vdW-DF2 predicts that SrAg₆As₂ in P4/mmm (remark: doubtful: it includes the strain energy of another functional's geometry) has an E_f of -0.2 eV/atom.

MACE-MPA-0 (machine-learned potential) gives Nb2CSe2 in R-3m (started as C2/m) (remark: doubtful: it includes the strain energy of another functional's geometry) an E_f of -0.8 eV/atom.

PBEsol gives Lu2Pd5PtSi in Cm an E_f of -0.9 eV/atom.

r²SCAN predicts that WZnGa₂ in I4̄m2 has an E_f of 0.0 eV/atom.

r²SCAN predicts that MnFe₄ in C2/m (remark: doubtful: it includes the strain energy of another functional's geometry) has an E_f of 0.2 eV/atom.

As measured, Cu2ZnSnS4 (I-4) has a formation enthalpy of -468 kJ/mol, or -0.606 eV per atom (at 298 K, by reaction calorimetry from simple sulphides). r²SCAN gives CZTS (Cu₂ZnSnS₄) in Ama2 an E_f of -0.5 eV/atom.

LDA gives LaYNi₄Ga₂ in P6̄m2 an E_f of -0.6 eV/atom.

PBEsol predicts that GdNiBi₂ in P4/nmm has an E_f of -0.5 eV/atom.

HSE06 gives NiZnAs in F4̄3m (remark: doubtful: it includes the strain energy of another functional's geometry) an E_f of -0.3 eV/atom.

optB88-vdW predicts that SrSe2 in C2/c has an E_f of -1.5 eV/atom.

MS-B86bl gives MnAgGa₂ in P4/mmm (remark: doubtful: it includes the strain energy of another functional's geometry) an E_f of -0.1 eV/atom.

SevenNet-0 (machine-learned potential) predicts that Ti₄Cr₃C₂N₅ in R3m has an E_f of -1.0 eV/atom.

r²SCAN gives Cr₂CdC in R3m an E_f of 0.1 eV/atom.

HSE06 predicts that MgPd₅Sn in P4/mmm has an E_f of -0.6 eV/atom.

PBEsol gives PtNi₂Al₃ in P4/mmm an E_f of -0.8 eV/atom.

TM predicts that IrPt₆Ag₃ in P3m1 (remark: doubtful: it includes the strain energy of another functional's geometry) has an E_f of 0.1 eV/atom.

MACE-MPA-0 (machine-learned potential) gives YZrCo₂ in P4/mmm an E_f of -0.2 eV/atom.

PBEsol predicts that AgZrP₂ in P4/nmm has an E_f of -0.7 eV/atom.

r²SCAN gives CuAlSSe in P1 (P1 configuration, 58% heteroatomic pairs) an E_f of -0.9 eV/atom.

r²SCAN predicts that InB₂ in P6/mmm has an E_f of 0.5 eV/atom.

mBEEF gives LaCuPO in R-3m (remark: doubtful: it includes the strain energy of another functional's geometry) an E_f of -1.9 eV/atom.

r²SCAN gives Ru₃PtGa₄ in R3̄m an E_f of -0.5 eV/atom.

r2SCAN+SOC gives Ta3V2CN4 in P3m1 an E_f of -1.1 eV/atom.

LDA predicts that Ti₅N₄ in I4/m (remark: doubtful: it includes the strain energy of another functional's geometry) has an E_f of -2.0 eV/atom.

MACE-MPA-0 (machine-learned potential) gives AlNbC₂ in P4/mmm an E_f of 0.0 eV/atom.

TM predicts that Zn₃PbTe₄ in Pm3̄m has an E_f of -0.1 eV/atom.

r²SCAN gives Sc₄In₂AlN₇ in I4mm an E_f of -1.4 eV/atom.

HSE06 gives La₂Y₂In₂O in I4/mmm an E_f of -1.3 eV/atom.

r²SCAN predicts that Mg₂In₃GaO₈ in R3̄m has an E_f of -2.2 eV/atom.

LDA gives BaGe₇P₁₂ in R3̄ (remark: doubtful: it includes the strain energy of another functional's geometry) an E_f of -0.2 eV/atom.

PBEsol predicts that B₅N₃As₂ in Cm has an E_f of -0.3 eV/atom.

r2SCAN-L gives ordered Hf₂Te₀.₅S₀.₅ in P6̄m2 (P6̄m2 configuration, 50% heteroatomic pairs) (remark: doubtful: it includes the strain energy of another functional's geometry) an E_f of -0.7 eV/atom.